DFT results

HfTiO4 (I-4m2) | r²SCAN | volume 12.7 Å³ per atom
BiK₂Li (Cmcm, No. 63) | MS0 | volume 37.4 Å³ per atom
NbW3 (Immm), at 8 GPa | GGA-PBEsol | volume 15.6 Å³ per atom
Ag₂CdS₂Te₂Ti (Fmm2, No. 42) | HISS | volume 27.5 Å³ per atom
Sr4GeTeI2 (P2/m), -1.5% uniaxial strain along [100] | GGA-PBEsol | volume 36.8 Å³ per atom
rock-salt ZnO (Fm-3m), +1% uniaxial strain along [001] | rigid-ion Morse (force field) | volume 9.1 Å³ per atom; vs experiment: unstrained ZnO (P63mc): volume 11.90 Å³/atom (293 K, diffraction)
CaIrSn₃ (I4mm, No. 107) | r²SCAN | volume 25.1 Å³ per atom
AsBi₂PSc₄ (P2/m, No. 10) | BEEF-vdW | volume 23.5 Å³ per atom